DFT results

Within AM05, Cu2BiMnSe4 [I-42m] is found to have a net magnetization of 0.5 Bohr magnetons per atom.
Mn3CoNi4 [P4/mmm] (-3% biaxial strain in the (001) plane) was studied in DFT (r2SCAN), where its net magnetization equals 1.8 Bohr magnetons per atom.
Within mBEEF, barium vanadium trisulfide [Pm3̄m, No. 221] (at a pressure of 4 GPa) (remark: doubtful) is found to have a net magnetization of 0.2 Bohr magnetons per atom.
Within DFT (PBEsol), Cr3AgSe8 [C2/m] is found to have a net magnetization of 0.3 Bohr magnetons per atom.
As measured, Co3DyB2 (P6/mmm) has a saturation moment per atom of 1.573 μB (magnetization at 4.2 K up to 7 T). Co₃DyB₂ [P6/mmm, No. 191] was studied in hybrid DFT (HSE06), where its net magnetization equals 1.0 Bohr magnetons per atom.
Within DFT (PBEsol), AuNiPd₆ [P4/mmm, No. 123] (ferromagnetic order) (remark: doubtful) is found to have a net magnetization of 0.2 Bohr magnetons per atom.
Within hybrid DFT (HSE06), Co₂MnB₄ [Immm, No. 71] (parallel spins) is found to have a net magnetization of 0.5 Bohr magnetons per atom.
Mo3VS8 [P-6m2] was studied in rSCAN, where its net magnetization equals 0.1 Bohr magnetons per atom.
Within DFT (PBEsol), FeMn₂Si [P4/mmm, No. 123] is found to have a net magnetization of 1.4 Bohr magnetons per atom.
CoCr₅ [Cmmm, No. 65] was studied in rMS-RPBEl (remark: doubtful), where its net magnetization equals 0.5 Bohr magnetons per atom.
IrFe₃N [Pm3̄m, No. 221] was studied in r²SCAN+SOC, where its net magnetization equals 1.8 Bohr magnetons per atom.
Within PBEsol+D3(BJ), C₄H₁₂Br₄CuN₂ [C2/c, No. 15] (at a pressure of 3 GPa) is found to have a net magnetization of 0.0 Bohr magnetons per atom.
ZnFe2O4 [Imma] was studied in DFT (PBEsol), where its net magnetization equals 0.0 Bohr magnetons per atom.
AlMnCu₂O₄ [P3̄m1, No. 164] was studied in MS-PBEl, where its net magnetization equals 0.5 Bohr magnetons per atom.
Within DFT (LDA), 2H-VS2 [P63/mmc] is found to have a net magnetization of 0.0 Bohr magnetons per atom.
Within DFT (r2SCAN), Co2Pd3Fe [Pmm2] (-1.5% uniaxial strain along [001], other dimensions held) is found to have a net magnetization of 1.3 Bohr magnetons per atom.